DFT results

Crystal & Symmetry & Case & Functional & Remark & Result & experiment \\
\hline
AgAlHf2O6 & P4/mmm & - & PBE & doubtful & electronic density of states near the Fermi level (within about 0.2 eV) 0.163 states/eV per atom & - \\
L10 AuCu & - & 1.5 GPa & WC & - & theoretical E$_g$ 0.00 eV & - \\
Zr2Ti2Si3Ge & Pm & -1.2% biaxial strain in the (100) plane & PBE & - & cell volume per atom 16.5 A^3/atom & - \\
ordered GeS$_{0.25}$Se$_{0.5}$Te$_{0.25}$ & Pm & - & rVV10 & doubtful & CBM effective mass 0.31 m_0 & - \\
ordered MgS$_{0.5}$Se$_{0.5}$ & Cm & - & PBE & - & hole eff. mass (directional harmonic avg.) 0.708 m_0 & - \\
Al$_2$BiLaO$_6$ & R32 & - & PBEsol & - & CBM effective mass 0.31 m_0 & - \\
O$_2$SeSr$_3$ & P$\bar{3}$m1 & - & MACE-MPA-0+D3(BJ) (machine-learned potential) & - & formation energy per atom -2.57 eV/atom & - \\
Al$_2$CGeMg & P3m1 & [0001] axis strained uniaxially by -1.2% & PBE & - & cell volume per atom 15.6 A^3/atom & - \\
PbHg4Se5 & I4/mmm & at 3 GPa & PBE & - & cell length a 4.113 Å; lattice parameter c 28.76 Å; density ρ 9.587 g/cm³; avg. NN distance r$_{NN}$ 2.838 Å; average distance from the Hg site to its 6 nearest neighbors 2.890 Å & - \\
Cl$_3$In$_4$N$_3$ & Cm & -0.5% isotropic strain within the (001) plane & PET-MAD-S 1.6+D3(BJ) (machine-learned potential) & - & E$_{strain}$ 0.303 meV/atom; direction-averaged in-plane stress σ$_{ip}$ (positive for tension) -0.471 GPa & - \\
Al$_2$CuRh & Fm$\bar{3}$m & - & SCAN & doubtful: it includes the strain energy of another functional's geometry & formation energy per atom -0.79 eV/atom & - \\
BaIO$_2$P & Cmcm & - & PBEsol & - & CBM effective mass 1.05 m_0 & - \\
B2 RuV & - & - & LDA & - & elastic modulus C$_{44}$ 110.0 GPa; VRH Poisson's ratio 0.361; polycrystalline P-wave velocity 6.481 km s⁻¹; transverse sound velocity v$_t$ of the polycrystalline aggregate 3.026 km s⁻¹; Debye temperature from elastic wave velocities 433.1 K & - \\
LiF & F-43m & - & PBE & - & theoretical E$_g$ 7.65 eV & LiF (Fm-3m): band gap 14.4 eV \\
willemite-II silicon nitride & - & -3% isotropic strain within the (110) plane & GFN1-xTB (tight binding) & - & theoretical E$_g$^dir 4.732 eV & unstrained Si3N4 (cubic spinel, Fd-3m): band gap 4.8 eV (powder, soft X-ray absorption and emission spectroscopy) \\
Ca$_2$Mn$_3$O$_5$ & Cmmm & - & PBE+U & - & highest spin moment of any atom 4.480 μB & - \\
quartz (silica) & P3$_1$21 & - & HSEsol & - & theoretical E$_g$ 7.44 eV & band gap 9.0 eV (quartz, approximate) \\
Al$_2$CS & R3m & - & LDA & - & hole eff. mass (directional harmonic avg.) 0.503 m_0 & - \\
CHf$_2$N$_3$Nb$_2$ & Pm & +0.75% isotropic strain within the (001) plane & PET-OMat-S (machine-learned potential) & - & E$_{strain}$ 1.919 meV/atom; direction-averaged in-plane stress σ$_{ip}$ (positive for tension) 3.573 GPa & - \\
NiRu & P3m1 & - & PBE & - & ρ$_{0λ}$ along c 8.359 10⁻¹⁶ Ω m² & - \\
BGaN$_2$ & P$\bar{6}$2m & 1 GPa & r2SCAN+rVV10 & - & hole eff. mass (directional harmonic avg.) 1.163 m_0 & - \\
Br$_2$CuLi & P$\bar{4}$m2 & - & r2SCAN+D3(BJ) & - & cell volume per atom 22.3 A^3/atom & - \\
AlLaP$_2$ & P3m1 & - & PBE & - & hole eff. mass (directional harmonic avg.) 0.496 m_0 & - \\
ordered Ta$_{0.5}$Nb$_{1.5}$Se$_3$ & Pm & +2% isotropic strain within the (001) plane & PET-OMat-S (machine-learned potential) & - & cell volume per atom 21.3 A^3/atom & - \\
B$_4$CoFeMo$_4$ & P4/m & -1% isotropic strain within the (110) plane & PW91 & - & total magnetic moment per atom 0.20 Bohr magnetons per atom & - \\
cubic SrHfO3 & Pm-3m & - & LAK & - & theoretical E$_g$ 4.53 eV & band gap 6.1 eV (cubic perovskite) \\
ordered W$_{0.5}$Mo$_{0.5}$SSe & Cm & +1.5% isotropic strain within the (100) plane & GFN1-xTB (tight binding) & doubtful: it relaxed to a cell whose proportions differ from the given one's by over 8% & cell volume per atom 18.5 A^3/atom & - \\
N$_2$OZr$_2$ & Pnma & - & r2SCAN & doubtful: it includes the strain energy of another functional's geometry & formation energy per atom -2.36 eV/atom & - \\
CCo$_3$Mo$_3$ & Fd$\bar{3}$m & - & PBE & - & cell volume per atom 12.0 A^3/atom & - \\
MoRu & P$\bar{6}$m2 & [11$\bar{2}$0] axis strained uniaxially by -2% & LDA & - & electronic density of states near the Fermi level (within about 0.2 eV) 0.872 states/eV per atom; mean Fermi velocity ⟨v$_F$⟩ 5.229 10⁵ m/s & - \\
C$_4$Cs$_4$CuRh & P$\bar{3}$m1 & +4.5% isotropic strain within the (11$\bar{2}$0) plane & vdW-DF & - & cell volume per atom 32.1 A^3/atom & - \\
BiSbSTe2 & R3m & - & LDA & doubtful: the gap is so narrow that the bands may be crossed or inverted & theoretical E$_g$ 0.14 eV & - \\